Computed values

Task: estimate the vdW-DF3-opt1 result for MoTaSi₂C₄ (P3m1, no. 156) (under 6 GPa).
Answer: density of electronic states g(E) within roughly 0.2 eV on either side of the Fermi level 0.386 states/eV per atom

Q: What does HSE06 give for Pb₅HgS₆ (lead mercury sulfide) (C2/m, no. 12)?
A: The V/N is 25.8 A^3/atom.

In the lab, unstrained C6Al2Cl10N2S4 (P-1) shows a volume of 22.63 Å³/atom (293 K, diffraction).
Q: What does HSE06+D3 give for C₆Al₂Cl₁₀N₂S₄ (P-1, no. 2) (uniaxially strained by -2% along [001])?
A: The V/N is 23.1 A^3/atom.

Q: What does PBEsol give for intermetallic Nb₆AgAu₃ (Amm2, no. 38)?
A: The lowest ω_opt(Γ) (< 0 if imaginary) is 50.46 1/cm.